Calculated properties

PBEsol run on KAgNiP2 (I-4m2) finished: volume = 16.9 Å³ per atom
PBE run on KTaS3 (Pm-3m) finished: volume = 23.0 Å³ per atom
PBEsol+D3 run on Mg2CdZn3O6 (P3m1), -1% biaxial strain in the (11-20) plane finished: volume = 9.8 Å³ per atom
PBEsol run on Rb2CdSeSO6 (R-3m) finished: volume = 16.4 Å³ per atom
PBE run on TiNbCo4 (F-43m), +1.5% biaxial strain in the (001) plane finished: volume = 12.7 Å³ per atom
PBEsol run on MgCd2ZnSe4 (P3m1) finished: volume = 26.2 Å³ per atom
LDA run on MgGeO2 (P4mm) finished: volume = 14.1 Å³ per atom
PBEsol run on SrCd3F8 (Pm-3m), at 2 GPa finished: volume = 13.5 Å³ per atom
PBE run on AuAsP2O7 (C2) finished: volume = 13.5 Å³ per atom
PBE+D3 run on 2H-CuInO2, -1% biaxial strain in the (0001) plane finished: volume = 13.9 Å³ per atom [observed: unstrained CuInO2 (R-3m): volume 13.60 Å³/atom (diffraction)]
LDA run on InGaAl2O6 (R3), -1.2% biaxial strain in the (10-10) plane finished: volume = 9.5 Å³ per atom
PET-OMAD-S (machine-learned potential) run on PbSn (Pm-3m) finished: volume = 28.0 Å³ per atom